Computed values

According to DFT (PBE), tetragonal Ga2NP [P-4m2] has a C33 of 150.3 GPa, a C44 of 80.80 GPa, a ν_VRH of 0.251, an empirical Vickers hardness estimate of 9.836 GPa, an aggregate compressional wave velocity VP of 6.373 km s⁻¹ and a transverse elastic wave velocity in the polycrystal of 3.673 km s⁻¹.
According to SevenNet-0 (machine-learned potential), tetragonal KBaTi2O6 [P4/mmm] ((001) in-plane biaxial strain of +1.6%) has an atomic volume of 13.1 A^3/atom.
At the PET-OMat-S (machine-learned potential) level, trigonal MnFe2 [P-3m1] (biaxially strained by -3% in the (0001) plane, cell otherwise fixed) shows a strain energy of 30.07 meV per atom and a mean in-plane stress (negative in compression) of -14.28 GPa.
At the AM05 level, rock-salt AgF [Fm-3m] shows a Fermi-surface average of vF of 2.031 10⁵ m/s.
According to rev-vdW-DF2, monoclinic HfSSe [C2/m] (at 4.5 GPa) (remark: without LO-TO splitting) has a highest-frequency Γ mode without LO–TO splitting of 320 cm^-1.
At the MACE-MPA-0+D3(BJ) (machine-learned potential) level, trigonal MgCdZnTe3 [P3m1] (remark: without LO-TO splitting) shows a highest-frequency Γ mode without LO–TO splitting of 262 cm^-1.
According to rVV10, orthorhombic tin selenide (SnSe) [Cmcm] (uniaxial strain ∥ [100]: -1.5%, transverse dimensions constant) has a strain energy of 1.620 meV per atom and a uniaxial stress σ (positive in tension) of -1.238 GPa.
According to MACE-MPA-0 (machine-learned potential), orthorhombic Fe2CoCu [Pmmm] has a lowest q = 0 optical phonon frequency ν_opt (minus sign if imaginary) of 101.2 cm^-1.
Experimentally, AgCrSe2 (R3m) has a volume of 20.74 Å³/atom (300 K, diffraction). At the DFT (PBEsol) level, AgCrSe2 [R3m] (spins ferromagnetic) shows an atomic volume of 20.2 A^3/atom.
According to LAK, Sn3AlN [Pm-3m] has a heat of formation of 0.80 eV/atom.
At the PBE+D3(BJ) level, hexagonal TaMoSe4 [P-6m2] (uniaxially strained by +2% along [11-20]) shows a lattice constant a of 3.356 Å, a cell parameter along the c axis of 12.63 Å, a density ρ of 7.895 g/cm^3, a mean nearest-neighbour distance of 2.556 Å, a distance from tantalum to the closest atom in its first coordination shell of 2.575 Å and a longest Ta bond length in the first coordination shell of 2.591 Å.
According to SevenNet-0 (machine-learned potential), rhombohedral magnesium silicon nitride (MgSiN2) [R3m] has a lowest q = 0 optical phonon frequency ν_opt (minus sign if imaginary) of 203.6 cm^-1.
According to MACE-MPA-0+D3(BJ) (machine-learned potential), trigonal Ga4TeSe2S [P3m1] has an atomic volume of 25.3 A^3/atom.
According to DFT (PBEsol), monoclinic RuCoNiGe6 [C2] has a D(E) averaged from about 0.4 eV below to about 0.4 eV above EF of 0.450 states/eV per atom.
According to PBE+D3(BJ), trigonal CdZnNCl [P3m1] (remark: doubtful) has a C44 of 1.95 GPa and a ν_VRH of 0.451.
At the r2SCAN meta-GGA level, monoclinic KNaMnF5 [C2/m] shows a net magnetic moment μ of 0.50 μB per atom.
According to DFT-LDA, tetragonal lithium gallate (LiGaO2) [P4/mmm] (uniaxially strained by +1.6% along [001]) has an electron band mass of 0.20 m₀.
According to DFT (PBE), monoclinic Ti2TaNbN4 [P2/m] ([001]–[010] shear strain: +1.2%) has a D(E) averaged from about 0.2 eV below to about 0.2 eV above EF of 0.444 states/eV per atom, a strain energy of 0.726 meV per atom and a shear stress of 1.924 GPa.
At the DFT-LDA level, SnSi7C8 [Cm] (-1.5% uniaxial strain along [001]) shows a directional harmonic mean hole mass ⟨1/mh*⟩⁻¹ of 0.773 m₀.
According to r2SCAN meta-GGA, orthorhombic sodium oxide (Na2O) [Pnma] (uniaxially strained by +1% along [100]) has a strain energy of 0.360 meV per atom and a uniaxial stress σ (positive in tension) of 0.890 GPa.
When unstrained MnAlGe (P4/nmm) is measured, the band gap is 0 eV (metallic, no gap). At the DFT (PBEsol) level, Cu2Sb-type manganese aluminum germanide (uniaxial strain ∥ [001]: -3%, transverse dimensions constant) shows a theoretical bandgap energy of 0.00 eV.
In the lab, PtSn4 (Ccce) shows a volume of 23.39 Å³/atom (diffraction). According to DFT-LDA, PtSn4 [Ccce] has an atomic volume of 22.9 A^3/atom.
According to DFT (PBE), hexagonal Tm2Co3Sn [P6_3/mmc] has an atomic volume of 16.9 A^3/atom.
In the lab, unstrained ZnTe (zinc blende, F-43m) shows a highest zone-centre phonon of 177 cm⁻¹ (single crystal, 300 K, off-resonance Raman). At the DFT (PBE) level, sphalerite zinc telluride (uniaxially strained by +0.8% along [001]) (remark: without LO-TO splitting) shows a highest-frequency Γ mode without LO–TO splitting of 169 cm^-1.
Experimentally, InN (wurtzite, P63mc) has a density of 6.813 g/cm³ (300 K, X-ray density). According to DFT (PBEsol), rocksalt indium nitride has a density ρ of 8.510 g/cm^3, a mean nearest-neighbour distance of 2.325 Å, a lattice constant a of 4.650 Å and a minimum nearest-neighbour distance for In of 2.325 Å.
According to DFT-LDA, TlSe-type InGaSe2 (biaxially strained by +1.5% in the (110) plane, cell otherwise fixed) has a strain energy of 3.174 meV per atom and a mean in-plane stress (negative in compression) of 1.366 GPa.
At the DFT (PBE) level, MnCo2TiO6 [R3] shows a theoretical bandgap energy of 0.00 eV.
According to MACE-MPA-0+D3(BJ) (machine-learned potential), K2CaC2O6 [R-3m] (+4.5% uniaxial strain along [1-100]) has a strain energy of 8.749 meV per atom and a uniaxial stress σ (positive in tension) of 4.460 GPa.
According to DFT-LDA, tetragonal ScMn2AlC [P4/mmm] (FM ordering) has an atomic volume of 12.2 A^3/atom.
According to DFT (PBEsol), monoclinic Ni4SiGe3 [Cm] has a density ρ of 7.769 g/cm^3, a mean nearest-neighbour distance of 2.374 Å, a lattice constant a of 11.56 Å, a length of lattice vector b of 3.717 Å, a cell parameter along the c axis of 4.872 Å and a ∠(a, c) of the conventional cell of 101.0 degrees.
According to MACE-MPA-0 (machine-learned potential), Cd5SeTe4 [R3m] has a VRH shear modulus G of 11.97 GPa, a VRH Young's modulus of 32.14 GPa, a C11 of 54.16 GPa, a C12 of 25.77 GPa, a C13 of 21.83 GPa and a C33 of 59.54 GPa.
According to GFN1-xTB (tight binding), orthorhombic SiGe7 [Pmm2] ((001) in-plane biaxial strain of +1%) has an atomic volume of 24.3 A^3/atom.